Calculated properties

formula & space group & lab value & functional & result \\
\hline
TaLaBa$_{2}$O$_{6}$ & C2/m, monoclinic & - & HSE & theoretical least direct gap 5.21 eV \\
AlCaRbF$_{6}$ & F-43m, cubic & - & HSE & theoretical least direct gap 9.59 eV \\
colquiriite-type CoCaLiF$_{6}$ & - & - & r²SCAN & theoretical least direct gap 2.58 eV \\
CsCuHfSe3 & Cmcm & band gap 1.2 eV (powder, diffuse reflectance) & HSE & theoretical least direct gap 1.14 eV \\
CdI2-type NiO$_{2}$ & - & - & HSE & theoretical least direct gap 2.75 eV \\
Li$_{4}$TeO$_{5}$ & P-1, triclinic & - & HSE & theoretical least direct gap 5.22 eV; theoretical band gap with spin-orbit coupling 5.07 eV; density 4.28 g/cm³; energy above competing phases -34 meV/atom \\
ReTeS & F-43m, cubic & - & HSE & theoretical least direct gap 1.17 eV \\
Sr3BiO3I3 & R-3 & - & HSE & theoretical least direct gap 5.15 eV \\
Li3SiBO5 & P21 & - & HSE & theoretical least direct gap 8.22 eV \\
V2O5 & Fdd2 & V2O5 (Pmmn): smallest direct gap 2.3 eV (powder, diffuse reflectance) & r²SCAN & theoretical least direct gap 3.16 eV \\
VAgRb$_{2}$Se$_{4}$ & Fddd, orthorhombic & - & GGA-PBE & theoretical least direct gap 0.99 eV \\
NbOCl$_{2}$ & P2$_{1}$/c, monoclinic & - & HSE & theoretical least direct gap 1.84 eV \\
AuNaF$_{4}$ & P4/mcc, tetragonal & - & HSE & theoretical least direct gap 4.08 eV \\
BiSiTe$_{3}$ & P-31m, trigonal & BiSiTe3 (R-3): band gap 0.25 eV (infrared absorption edge) & HSE & theoretical least direct gap 1.26 eV \\
PdTl$_{2}$I$_{4}$Br$_{2}$ & P2$_{1}$/c, monoclinic & - & HSE & theoretical least direct gap 0.42 eV \\
MgRbBr$_{3}$ & P6$_{3}$/mmc, hexagonal & - & HSE & theoretical least direct gap 5.23 eV \\